DFT results

Task: estimate the PBEsol result for O9Pb3Ti2Zr in P4/mmm, #123.
Answer: volume 13 Å³/atom

Q: What does r2SCAN give for Be3Cd3S5Se in P3m1, #156?
A: The electron effective mass is 0.27 m_e.

Task: estimate the PBEsol result for NbO6Pb2Sb in Amm2, #38 (+2.4% (001) biaxial strain).
Answer: lattice constant a 8.279 Å, lattice constant b 6.260 Å, lattice constant c 6.058 Å, density 7.670 g/cm³, mean distance to the nearest neighbour 2.055 Å and shortest distance from Nb to its first shell of neighbours 1.848 Å

Q: What does rev-vdW-DF2 give for TiB2 in P6/mmm (on the lattice of HfB2)?
A: The lowest optical phonon at the zone centre (negative if imaginary) is 363.7 cm⁻¹.

Task: estimate the SevenNet-l3i5 (machine-learned potential) result for monoclinic AlNbO4 in C2/m (-4.5% biaxial strain in the (001) plane, other dimensions held).
Answer: lowest optical phonon at the zone centre (negative if imaginary) 121.2 cm⁻¹

Q: What does PET-OMAD-S (machine-learned potential) give for 27R-silicon carbide (uniaxially strained by -1.5% along [1-100])?
A: The volume is 10 Å³/atom.
Measurements on unstrained SiC (27-layer polytype, R3m) find a volume of 10.34 Å³/atom (diffraction).

Q: What does HSE06@PBE give for Bi6SeTe5 in P3m1, #156 (-2% (0001) biaxial strain) (remark: doubtful: the k-points may have missed a band edge, or a crossing of bands)?
A: The calculated band gap is 0.3 eV.

Task: estimate the PBEsol result for CuNiTi2 in P4/mmm, #123.
Answer: density of states within about 0.2 eV of the Fermi level 1.405 states/eV per atom and mean Fermi velocity 2.323 10⁵ m/s

Task: estimate the PET-OMAD-S (machine-learned potential) result for CHfN2Zr2 in P3m1, #156.
Answer: shear modulus (Hill average) 147.7 GPa, Young's modulus (Hill average) 365.9 GPa, elastic constant C11 422.5 GPa, elastic constant C12 127.4 GPa, elastic constant C13 153.9 GPa and elastic constant C33 386.6 GPa

Task: estimate the MACE-MPA-0 (machine-learned potential) result for Ir2Ti3W3 in Pmm2, #25 (+1.2% (001) biaxial strain).
Answer: energy relative to the unstrained cell 5.828 meV/atom and mean in-plane stress, positive in tension 4.903 GPa

Q: What does PET-OMat-S+D3(BJ) (machine-learned potential) give for SnS2 in Fd-3m (+1.6% uniaxial strain along [111])?
A: The volume is 23 Å³/atom.

Task: estimate the PET-OMAD-S+D3(BJ) (machine-learned potential) result for double perovskite cesium sodium yttrium chloride.
Answer: volume 29 Å³/atom
Experiment gives it a volume of 30.97 Å³/atom (diffraction).